Simulation summary

Co7PdSi16 (Fm-3m)
functional: DFT-r2SCAN
magnetization M: 0.00 μ_B/atom

TeSO5 (P-1)
functional: DFT-r2SCAN
magnetization M: 0.00 μ_B/atom

La3SnO2 (I4/mmm)
functional: DFT-r2SCAN
magnetization M: 0.00 μ_B/atom

Mn2CrO5 (P-1)
functional: DFT-HSE06
magnetization M: 0.50 μ_B/atom

LaRuGe3 (I4mm)
functional: DFT-r2SCAN
magnetization M: 0.00 μ_B/atom

ZrWO4 (P-1)
functional: r2SCAN+rVV10
magnetization M: 0.00 μ_B/atom

Zn8Ta7SbO28 (Cm)
functional: r2SCANh
magnetization M: 0.00 μ_B/atom

CdBe4Te5 (I-4m2)
functional: DFT-r2SCAN
magnetization M: 0.00 μ_B/atom

Ga2VO4 (Imma)
functional: DFT-r2SCAN
magnetization M: 0.00 μ_B/atom

Ca(N3)2 (calcium diazide) (Fddd)
functional: DFT-HSE06
magnetization M: 0.00 μ_B/atom

FeCu3Si8P12 (P1)
functional: DFT-r2SCAN
magnetization M: 0.00 μ_B/atom

Mg4V2O9 (P-3c1)
functional: r2SCAN+U
magnetization M: 0.00 μ_B/atom

LiGdCu2As2 (P-3m1)
functional: DFT-r2SCAN
remark: the magnetic order is undecided
magnetization M: 1.17 μ_B/atom

Rb3InAs2 (Ibam)
functional: r2SCAN+rVV10
magnetization M: 0.00 μ_B/atom

ZnMnSi2O6 (C2/c)
functional: DFT-HSE06
remark: the magnetic order is undecided
magnetization M: 0.00 μ_B/atom

Ba3La8SbF32 (P1)
functional: PBE0
remark: the magnetic order is undecided
magnetization M: 0.02 μ_B/atom

Ti3AgN (Cmcm)
functional: DFT-r2SCAN
magnetization M: 0.00 μ_B/atom

ZrGeTe (P4/nmm)
functional: rev-vdW-DF2
magnetization M: 0.00 μ_B/atom

BaPtZn (P6_3/mmc)
functional: DFT-r2SCAN
magnetization M: 0.00 μ_B/atom

α-sodium ferrite
functional: r2SCAN+U
magnetization M: 0.00 μ_B/atom
measured: saturation moment per atom 1.25 μB (in a saturating field, pulsed-field magnetization to 25 T)

YCuTe2 (P2/m)
functional: DFT-r2SCAN
magnetization M: 0.00 μ_B/atom

In4SnSe8 (P-4)
functional: r2SCAN+rVV10
magnetization M: 0.00 μ_B/atom

perovskite-type CeRh3B
functional: r2SCAN+rVV10
remark: the magnetic order is undecided
magnetization M: 0.03 μ_B/atom

ErNiSi (Pnma)
functional: DFT-r2SCAN
remark: 4f moments left out
magnetization M: 0.00 μ_B/atom